Calculated properties

Within PBEsol, the point defect W_Ta (3-fold site) in NbTaN₂ [P-6] (16.7% W-doped) is found to have a density of states within about 0.4 eV of the Fermi level of 0.192 states/eV per atom. Within PBE, the point defect Si_As (site 2 of 2) in In₆PAs₄Sb [R3] (site fraction 1/8) is found to have a lattice constant a of 7.553 Å, a mean distance from the doped site to its 4 nearest neighbours of 2.595 Å and a change in volume per atom of -0.568 %. The point defect Bi_W in MoWS₄ [P-6m2] (site fraction 1/4) was studied in PET-OMAD-S+D3(BJ) (machine-learned potential), where its substitution energy equals 6.3 eV. CuO [P4₂/mmc] was studied in PBE, where its density of states within about 0.4 eV of the Fermi level equals 0.584 states/eV per atom. C substituting for N (site 1 of 3) in Sc3In2N5 [C2/m] (1 in 15) was studied in SevenNet-l3i5 (machine-learned potential), where its substitution energy equals 2.4 eV. The point defect Ru_Co in CoMoSi [F-43m] (12.5% Ru-doped) was studied in PBEsol, where its net spin moment of the cell equals 3.383 μB and its largest spin moment on one atom equals 0.367 μB. As measured, SiC (phase not stated) has an ionisation energy of 6.46 eV (p-type; sum of electron affinity and band gap). SiC(11-20) surface [P-6m2] (film thickness 10.8 Å) was studied in PBEsol, where its ionization potential equals 5.1 eV. A sheet of beta-GaS [P63/mmc] (1 layer) was studied in HSE06@PBE, where its electron affinity equals 3.5 eV. Within PBEsol, a two-dimensional (2D) nanosheet of HfWSTe₃ is found to have a lattice constant a of 3.487 Å, a lattice constant b of 6.241 Å and a height between the outermost atoms of 3.840 Å. Within HSE06, the (110) surface of InN [F-43m] (5.4 Å film) is found to have an ionization potential of 5.8 eV. Within PBE, Ca2Ir2SO5 [Cm] is found to have a volume of 13 Å³ per atom. The point defect V_Ni (q = 0) in NiMgH₂ [P4/mmm] (+1% biaxial strain in the (001) plane of the ordered structure, 32-atom supercell) was studied in PBEsol, where its mean outward shift of the defect site's first shell of neighbours equals 0.064 Å and its largest shift of a host atom equals 0.158 Å. In the lab, FeSi (P213) shows a band gap of 0.05 eV (B20, at low temperature, approximate). ε-FeSi was studied in HSEsol (remark: doubtful: the step to a band edge, which was taken from another method's bands, may not hold here), where its calculated band gap equals 1.3 eV. Within HSEsol, the point defect V_Ce (q = 0) in B1 CeAs (simulation box of 32 atoms) is found to have a largest spin moment on one atom of 0.970 μB. Within MACE-MPA-0 (machine-learned potential), the point defect P_S (next to 2 In and 1 Sn) in SnIn₄S₈ [R3m] (site fraction 1/16) is found to have a substitution energy of 1.7 eV. The point defect Zr_Y in YLiSe₂ [R-3m] (25% Zr-doped) was studied in HSE03, where its calculated widest gap near the Fermi level equals 1.689 eV and its calculated gap between filled and empty levels equals 0.000 eV. Within r2SCAN, the point defect P_S in B3 CaS (site fraction 1/16) is found to have a net spin moment of the cell of 1 μB and a largest spin moment on one atom of 0.527 μB. RuCo(001) surface [Cmcm] (film thickness 5.9 Å) was studied in PBEsol, where its density of states within about 0.2 eV of the Fermi level equals 1.244 states/eV per atom, its spin polarisation near the Fermi level equals -17.79 % and its largest spin moment on one atom equals 1.333 μB. InAl₃Ga₂P₄As₂ [Cm] was studied in PBE (remark: doubtful: it includes the strain energy of another functional's geometry), where its formation energy equals -0.4 eV per atom. AlGa₂P₂As [Cm] was studied in PET-MAD-S 1.6 (machine-learned potential), where its lowest optical phonon at the zone centre (negative if imaginary) equals 91.94 cm⁻¹. The (010) surface of Ta3CN2 [Amm2] (4.6 Å film) was studied in PBEsol, where its mean distance to the nearest neighbour equals 2.010 Å, its distance between the film's outermost nuclei equals 3.480 Å and its shortest distance between two atoms equals 1.986 Å. In experiments on AlIn3P4 (alloy, P63mc), the band gap is 2.05 eV (nanostructure, 300 K, cathodoluminescence). Within PBEsol, AlIn₃P₄ [Cm] is found to have a calculated band gap of 0.9 eV. The point defect V_N (q = 0) (site 2 of 8) in Ge₃Si₃N₈ [Pm] (simulation box of 28 atoms) was studied in PBE, where its mean outward shift of the defect site's first shell of neighbours equals -0.065 Å and its largest shift of a host atom equals 0.451 Å. Within PET-OMat-S (machine-learned potential), Bi₃Pt₄Sb₅ [R3] is found to have a formation energy of -0.3 eV per atom.